First-principles data

BEEF-vdW run on Pd3Cu2In2 (C2/m) finished: volume per atom = 16 Å³ per atom
DFT (PBEsol) run on Ag₃In₂ (Fddd, orthorhombic) finished: density of electronic states g(E) within roughly 0.2 eV on either side of the Fermi level = 0.294 states/eV per atom
DFT-LDA run on tetragonal indium(II) telluride, +2.4% axial strain in the [001] direction finished: calculated band gap = 0.0 eV; vs experiment: unstrained InTe (tetragonal TlSe-type, I4/mcm): band gap = 0.4 eV (77 K, scanning tunnelling spectroscopy)
r2SCAN+D3(BJ) run on C₂N₂Se₃ (Pnma, orthorhombic), external pressure of 1 GPa finished: maximum distance from Se to its first-shell neighbors = 2.349 Å, (V − V0)/V0 = -6.178 %